Simulation summary

Task: estimate the r2SCAN meta-GGA result for KTi4Ta14Re16Bi4 in P4/mmm.
Answer: E<sub>form</sub> -0.5 eV per atom

Task: estimate the r2SCAN meta-GGA result for a (3-1-21)-oriented surface of Sc-Zr-Ni compound ScZr<sub>2</sub>Ni<sub>2</sub> in R-3 (no spin).
Answer: work function φ 3.8 eV

Q: What does HSE06 hybrid DFT give for NaGaO<sub>2</sub> (sodium gallate) in R-3m?
A: The calculated direct gap E<sub>g</sub>^dir is 5.32 eV.

Task: estimate the optB88-vdW result for Ta<sub>4</sub>Nb<sub>4</sub>InSe<sub>3</sub> (tantalum niobium indium selenide) in P4mm.
Answer: E<sub>form</sub> -0.4 eV per atom

Task: estimate the band alignment (HSE06, as a correction to r2SCAN) result for a (001)-oriented surface of Sr<sub>2</sub>HfGeO<sub>6</sub> in I4/m (remark: from the mean of two faces 2.0 eV apart; about 1.9 eV less on a face of like energy).
Answer: HSE06 CBO vs. GaN 3.77 eV

Q: What does HSE06 hybrid DFT give for Ag<sub>2</sub>CdSnSe<sub>2</sub>S<sub>2</sub> in Pc?
A: The calculated direct gap E<sub>g</sub>^dir is 1.30 eV.

Task: estimate the r2SCAN+rVV10, against HSE06's band edges result for the H interstitial (H$_\text{i}$) in MgCu$_2$SiTe$_4$ in I$\bar{4}$.
Answer: E<sub>C</sub> − E<sub>D</sub> 0.91 eV, E<sub>A</sub> − E<sub>V</sub> 0.46 eV, energy separation between the deepest defect level and the nearest band edge 0.46 eV and defect formation energy of interstitial hydrogen in the +1 charge state for E<sub>F</sub> at the top of the valence band 1.29 eV

Task: estimate the r2SCAN+U (on a learned potential's structures, which DFT didn't relax again where its forces were small, with any size correction from that potential's own relaxations) result for Sr2Ca4Mn5TiO18 in P-3 (ion: H, by: interstitial, directions: 3).
Answer: hydrogen interstitial migration energy for three-dimensional diffusion 0.86 eV

Task: estimate the r2SCAN meta-GGA result for the Ca-Pt-Cu-Zn compound CaPt<sub>10</sub>Cu<sub>18</sub>Zn<sub>3</sub> in P4/mmm.
Answer: bulk modulus K 175 GPa

Q: What does r2SCAN meta-GGA give for a (100)-oriented surface of GdFeO3-type BiRhO<sub>3</sub>?
A: The surface energy is 1.0 J/m².

Task: estimate the HSE06, as a correction to r2SCAN result for a (100)-oriented surface of Nd<sub>2</sub>Si<sub>2</sub>O<sub>7</sub> (neodymium disilicate) in P-1 (against: SiC) (remark: about 0.3 eV more on a face of like energy; 4f levels left out).
Answer: HSE06 ionization potential 8.36 eV and EA (HSE06) 1.80 eV

Task: estimate the r2SCAN meta-GGA result for Hf9C4N6 in Cmcm.
Answer: calculated density 12.56 g/cm^3, energy relative to the most stable decomposition products 44 meV atom⁻¹, E<sub>coh</sub> 7.69 eV per atom and electronic DOS g(E<sub>F</sub>) 0.12 per eV per atom

Task: estimate the r2SCAN meta-GGA result for a (100)-oriented surface of K<sub>2</sub>ThTi<sub>2</sub>O<sub>7</sub> (potassium thorium titanium oxide) in Cmc2<sub>1</sub>.
Answer: surface energy 0.2 J/m²

Q: What does r2SCAN meta-GGA give for Ba<sub>2</sub>Ru<sub>2</sub>Cu<sub>4</sub>P<sub>5</sub> (barium ruthenium copper phosphide) in I4/mmm?
A: The total magnetic moment per atom is 0.0 μB/atom.

Task: estimate the r2SCAN meta-GGA result for a (011)-oriented surface of Ni-Ru-Al compound Ni<sub>3</sub>Ru<sub>2</sub>Al<sub>6</sub> in Immm (no spin).
Answer: work function φ 4.0 eV

Task: estimate the r2SCAN meta-GGA result for the (210) surface of InAlCl4 in Pnma.
Answer: IP 7.2 eV

Task: estimate the r2SCAN meta-GGA result for a (130)-oriented surface of CaSc<sub>2</sub>O<sub>4</sub> (calcium scandate) in Cmcm.
Answer: surface energy 1.1 J/m²

Q: What does r2SCAN meta-GGA give for Hf<sub>2</sub>TaPbB<sub>4</sub> (hafnium tantalum lead boride) in Immm?
A: The calculated density is 12.16 g/cm^3, the E<sub>coh</sub> is 6.81 eV per atom and the electronic DOS g(E<sub>F</sub>) is 0.171 per eV per atom.

Task: estimate the r2SCAN meta-GGA result for the Li-Sr compound Li<sub>8</sub>Sr in I4/mmm.
Answer: calculated density 1.03 g/cm^3, energy relative to the most stable decomposition products 46 meV atom⁻¹, E<sub>coh</sub> 1.56 eV per atom and electronic DOS g(E<sub>F</sub>) 0.55 per eV per atom

Q: What does HSE06 hybrid DFT give for CaCdBe(SO4)F4 in Amm2?
A: The calculated electronic band gap is 5.9 eV.

Q: What does r2SCAN meta-GGA give for Ba5Sc2NbO9Br2 in P4mm?
A: The shear modulus μ is 39 GPa and the elastic modulus is 97 GPa.

When GaO(OH) (Pnma) is measured, the band gap is 4.9 eV (nanostructure, UV-vis absorption).
Q: What does HSE06+D3 give for alpha-gallium oxyhydroxide?
A: The calculated electronic band gap is 5.7 eV.

Q: What does r2SCAN meta-GGA give for Sc<sub>4</sub>ON<sub>3</sub> in Pm-3m?
A: The calculated electronic band gap is 0.0 eV.

Task: estimate the HSEsol result for Ag<sub>4</sub>Mg<sub>7</sub>Ga<sub>4</sub>SnSe<sub>16</sub> in P1.
Answer: calculated SOC-corrected band gap 1.22 eV, calculated density 4.63 g/cm^3 and energy relative to the most stable decomposition products 51 meV atom⁻¹